First-principles data

DFT (LDA) run on rock-salt titanium monocarbide [Fm-3m] finished: ν_VRH = 0.218, longitudinal wave velocity of the polycrystalline aggregate = 10.33 km/s, shear sound speed (polycrystalline) = 6.204 km/s, Debye temperature from elastic wave velocities = 957.8 K [experiment: Poisson's ratio 0.191, longitudinal speed of sound 10.03 km/s (298 K), transverse speed of sound 6.1 km/s (ceramic, 96% dense, pulse-echo ultrasonic), Debye temperature 935 K (300 K)]
DFT-PBEsol run on zinc-blende gallium(III) phosphide [F-43m] finished: bulk modulus = 85 GPa [experiment: bulk modulus 89.3 GPa]
DFT-PBEsol run on antifluorite rubidium sulphide, biaxially strained by +1.6% in the (001) plane finished: conduction-band effective mass = 0.33 m₀
HSE06@PBE run on CaMg2As2 [P-3m1], +1.5% biaxial strain in the (0001) plane finished: calculated minimum direct band gap = 2.180 eV
DFT (LDA) run on L12 TaIr3 finished: volume per atom = 14.3 Å3/atom [experiment: volume 14.67 Å³/atom (diffraction)]
HSE06@PBE run on orthorhombic silicon disulfide, biaxially strained by +1.2% in the (100) plane finished: calculated band gap = 3.70 eV
DFT-r2SCAN run on Pt3Ga [I4/mcm] finished: volume per atom = 15.0 Å3/atom [experiment: Pt3Ga (P4/mbm): volume 14.76 Å³/atom (diffraction)]
DFT-PBEsol run on rock-salt hafnium monocarbide [Fm-3m], at 12 gigapascals finished: ν_VRH = 0.213, longitudinal wave velocity of the polycrystalline aggregate = 6.594 km/s, shear sound speed (polycrystalline) = 3.980 km/s, Debye temperature from elastic wave velocities = 577.1 K [experiment: HfC (Fm-3m) at ambient pressure: Poisson's ratio 0.16; HfC (NaCl type, Fm-3m) at ambient pressure: Debye temperature 552 K (from elastic constants)]
DFT-PBEsol run on YNiBC [P4/nmm] finished: calculated band gap = 0.00 eV [experiment: band gap 0 eV (a metal, no gap)]
PBEsol+D3 run on zinc-blende ZnS [F-43m] finished: conduction-band effective mass = 0.17 m₀ [experiment: electron mass 0.34 m_e (cubic)]
DFT-PBE run on rock-salt calcia finished: bulk modulus = 106 GPa [experiment: bulk modulus 114.7 GPa (lime, single crystal, 298 K, adiabatic)]
DFT-r2SCAN run on SrCu2Sb2 [P-3m1] finished: N(E) within ~0.2 eV of EF = 0.454 states/eV per atom